Calculated properties

optB88-vdW gives MoReS$_{4}$ (P$\bar{6}$m2, no. 187) (at 0.5 GPa) a volume of 18.1 Å³/atom.
LDA gives SnOS (P2$_{1}$3, no. 198) (+3% uniaxial strain along [110]) an energy relative to the unstrained cell of 1.972 meV/atom and a uniaxial stress, positive in tension of 1.357 GPa.
PET-OMat-S (machine-learned potential) gives LaFeO3 (Pm-3m) (at 6 GPa) a volume of 11.9 Å³/atom. Experimentally, LaFeO3 (Pnma) at ambient pressure has a volume of 12.14 Å³/atom (275 K, diffraction).
r²SCAN gives LuFePt (Imma, no. 74) a density of states within about 0.2 eV of the Fermi level of 0.550 states/eV per atom, a spin polarisation near the Fermi level of -28.80 % and a largest spin moment on one atom of 2.834 μB.
optB88-vdW gives HfSSe (P$\bar{3}$m1, no. 164) (P-3m1 order with 25% unlike pairs) a volume of 23.6 Å³/atom.
GGA-PBE gives ordered ZnSe$_{0.2}$Te$_{0.8}$ (C2/m, no. 12) a density of 6.550 g/cm³, a mean distance to the nearest neighbour of 2.733 Å, a lattice constant a of 13.53 Å, a lattice constant b of 3.978 Å, a lattice constant c of 9.954 Å and a β of the conventional cell of 119.8 °.
MACE-MPA-0 (machine-learned potential) gives ordered PbHf$_{0.5}$Ti$_{0.5}$O$_{3}$ (I4/m, no. 87) (+3% uniaxial strain along [100]) an energy relative to the unstrained cell of 6.763 meV/atom and a uniaxial stress, positive in tension of 5.379 GPa.
GGA-PBE predicts that Tl$_{3}$InGa$_{2}$C$_{3}$ (P$\bar{6}$2m, no. 189) (remark: doubtful: it includes the strain energy of another functional's geometry) has a formation energy of 0.77 eV/atom.